Simulation summary

SOGGA predicts that α-SrSiO3 (uniaxially strained by +2.4% along [010], zero transverse strain) has a calculated E_gap of 4.53 eV.
MGGAC predicts that Ta5AgIn4 (P4/mmm) (at 16 GPa) has a calculated E_gap of 0.00 eV.
N12-SX predicts that BiTe (Fm-3m) has a calculated E_gap of 0.00 eV.
HSE gives TaW4Cr4 (I4/mmm) (at 9 GPa) a calculated E_gap of 0.00 eV.
LDA gives ScGe2SbTe5 (P3m1) a calculated E_gap of 0.45 eV.
HSE predicts that GeSnC (I-4m2) has a calculated E_gap of 0.00 eV.
HSE gives In3GaSb4 (I-42m) a calculated E_gap of 0.32 eV.
HSE predicts that LiVRhTl (F-43m) has a calculated E_gap of 0.94 eV.
HSE06@PBE predicts that La2AlLuO6 (Pm) (+1% uniaxial strain parallel to [001]) has a calculated E_gap of 4.99 eV.
HSEsol predicts that wurtzite ZnTe (P63mc) (+3% biaxial strain in the (11-20) plane) has a calculated E_gap of 1.63 eV. As measured, ZnTe (P63mc) has a band gap of 2.3 eV (nanostructure, micro-photoluminescence of single nanowires at room temperature).
LDA predicts that ordered Cu2GeSe1.5S1.5 (Pmm2) (Pmm2 chemical order, 50% hetero-pairs) has a calculated E_gap of 0.00 eV.
HSE06+D3(BJ) predicts that a 2D sheet of ordered Sn0.5Ge0.5Bi2Se4 (under an in-plane biaxial strain of +2%) has a calculated E_gap of 0.00 eV.